Computed values

Formula & Symmetry & Case & Functional & Remark & Result & experimental value \\
\hline
cubic NaBrO3 & P213, no. 198 & - & optB86b-vdW & - & stiffness matrix element C33 62.2 GPa; stiffness matrix element C44 16.8 GPa; stiffness matrix element C66 16.8 GPa & C44 15 GPa (cubic, single crystal, 298 K) \\
orthorhombic Li2CdGeS4 & Pmn21, no. 31 & - & SCAN & - & formation energy from the elements -1.00 eV per atom & - \\
monoclinic Li2In2GeSe6 & Cc, no. 9 & - & LDA & - & V/N 24.3 Å³/atom & volume 25.68 Å³/atom (296 K, diffraction) \\
O'3-NaNiO2 & C2/m, no. 12 & - & vdW-DF3-opt2 & - & calculated bandgap 0.00 eV & - \\
orthorhombic Pd2Al & Pnma, no. 62 & using the r²SCAN-relaxed structure & RPA & - & formation energy from the elements -0.85 eV per atom & - \\
rock-salt EuS & - & - & PBEsol & - & spin magnetic moment of Eu 6.66 μ_B & - \\
cubic BaF2 & - & - & BLYP & - & ε(0) 9.0 & static permittivity 7.32 (292 K, 500 Hz to 100 GHz) \\
wurtzite MgTe & - & - & PET-MAD (a learned potential that was trained on r2SCAN), at its own relaxed structure and not DFT's & - & V/N 33.8 Å³/atom & volume 32.42 Å³/atom (diffraction) \\
zinc-blende GaN & - & - & r²SCAN & - & calculated smallest direct gap 2.17 eV & band gap 3.3 eV (zincblende, 0 K, direct) \\
CaCu5-type LaNi5 & - & - & r²SCAN & - & bulk modulus B0 148 GPa & bulk modulus 126.8 GPa (single crystal) \\
NaVSi2O6 & C2/c & - & PBEsol & - & magnetization M 0.20 μB per atom & - \\
orthorhombic YbCl2 & Pbca, no. 61 & - & PBE & - & V/N 25.9 Å³/atom & volume 25.61 Å³/atom (diffraction) \\
cubic BeTe & F-43m, no. 216 & - & r2SCANh & - & isotropic shear modulus 43.7 GPa; isotropic Young's modulus 106 GPa; effective isotropic Poisson ratio 0.208; stiffness matrix element C11 103 GPa; stiffness matrix element C12 38.9 GPa; stiffness matrix element C13 38.9 GPa & BeTe (F-43m): C11 89 GPa (film, Raman frequencies of folded acoustic phonons) \\
C49 ZrSi2 & - & - & PBE0 & - & bulk modulus B0 139 GPa & - \\
cubic SrB6 & Pm-3m, no. 221 & using the r²SCAN-relaxed structure & LAK & - & calculated bandgap 0.22 eV & band gap 1.0 eV (cubic hexaboride (CaB6 type), 20 K, ARPES) \\
gupeiite (Fe3Si) & - & - & r2SCAN+D3 & - & longitudinal wave velocity vl 5.94 km/s; transverse acoustic velocity 2.84 km/s; Debye temperature 390 K & Debye temperature 437 K (calorimetric) \\
orthorhombic BiCu3S3 & P212121, no. 19 & using the r²SCAN-relaxed structure & r2SCANh & - & calculated bandgap 1.59 eV & optical gap 1.4 eV (direct forbidden Tauc fit, optical absorption) \\
rhombohedral K3B6O10Br & R3m, no. 160 & using the r²SCAN-relaxed structure & PBE0 & - & calculated smallest direct gap 7.39 eV & - \\
wurtzite InN & P63mc, no. 186 & - & r2SCAN+D4 & - & stiffness matrix element C33 230 GPa; stiffness matrix element C44 50.8 GPa; stiffness matrix element C66 56.6 GPa & InN (P63mc): C33 265 GPa (film, grazing-incidence inelastic x-ray scattering), C44 55 GPa (film, grazing-incidence inelastic x-ray scattering), C66 58 GPa (film, grazing-incidence inelastic x-ray scattering) \\
BN & F-43m & - & optB86b-vdW & - & formation energy from the elements -1.36 eV per atom & formation enthalpy -266.1 kJ/mol (cubic (c-BN), 298 K) \\
LiGaS2 & Pna21 & - & PBEsol & - & a-axis lattice constant 6.507 Å; unit cell dimension b 7.837 Å; cell parameter along the c axis 6.216 Å & a = 6.513, b = 7.863, c = 6.218 Å (orthorhombic Pna21, single crystal, X-ray diffraction, on the paper's own axes) \\
orthorhombic GdScS3 & Pnma, no. 62 & - & HSE06 & - & calculated bandgap 2.82 eV & band gap 2.1 eV (optical band gap) \\
orthorhombic ZrI3 & Pmmn, no. 59 & - & B3LYP & it relaxed far from the starting structure & formation energy from the elements -1.18 eV per atom & ZrI3 (phase not stated): formation enthalpy -397.48 kJ/mol (298 K) \\
monoclinic Al2Mo3O12 & - & using r2SCAN+D4 cell and atomic positions & r²SCAN & of the electrons alone, at long wavelengths & refractive index 1.76; birefringence 0.0216 & - \\